Simulation summary

Crystal; Symmetry; Case; lab value; Method; Remark; Result
ordered Ta0.75Nb0.25C; Cmmm; -; -; r2SCAN meta-GGA; -; "lattice constant a 6.313 Å; lattice constant b 8.946 Å; lattice constant c 3.157 Å"
cubic strontium titanate; Pm-3m; lutetium-on-strontium substitution, 25% Lu; -; PW91; doubtful; "net spin moment of the cell 0.000 μB; largest spin moment on one atom 0.000 μB"
1T-titanium diselenide; P-3m1; neutral interstitial copper, under -3.6% of biaxial strain in the (0001) plane, 27-atom cell, Ti-rich; -; PBE+D3(BJ); -; formation energy 0.22 eV
ilmenite-type zinc metatitanate(0001) surface; -; 4.6 Å film; -; PW91; doubtful: it includes the strain energy of another functional's geometry; surface energy 0.59 J/m²
CsTl3Sn2Cl12; P-4m2; -; -; HSEsol; -; theoretical band gap 3.69 eV
silver copper sulfide (AgCuS); Cmcm; -; volume = 18.00 Å³/atom (diffraction); PET-MAD-S 1.6 (machine-learned potential); -; volume 18.1 Å³ per atom
ordered Sn0.5Ge0.5O2(100) surface; P-421m; 4.6 Å film; -; PBE0@PBE; -; theoretical smallest direct gap 5.105 eV
t-selenium; -; -; band gap = 1.8 eV (grey (trigonal)); HSE06+D3(BJ); -; theoretical band gap 1.63 eV